Computed values

crystal	space group	case	theory	remark	volume [Å³/atom]	lab value
Be5Pd	F-43m	-	PBE	-	8.9	-
PtSiCSn	P3m1	-	rev-vdW-DF2	-	16.4	-
CaMn4O8	R-3m	-	PBEsol	-	11.6	-
TmFe2In	Fm-3m	-	PBEsol	-	16.3	-
Cs2LiBiCl6	P4/mmm	-	PET-OMat-S (machine-learned potential)	-	33.5	-
Pb2SO5	C2/m	-1% biaxial strain in the (001) plane	PBE	-	16.3	unstrained Pb2SO5 (C2/m): volume 15.61 Å³/atom (diffraction)
Ti2WSi2Ge4	C2	-	r2SCAN	-	14.9	-
fcc cesium	-	-	PBEsol	doubtful	109.5	Cs (Im-3m): volume 110.45 Å³/atom (5 K, diffraction)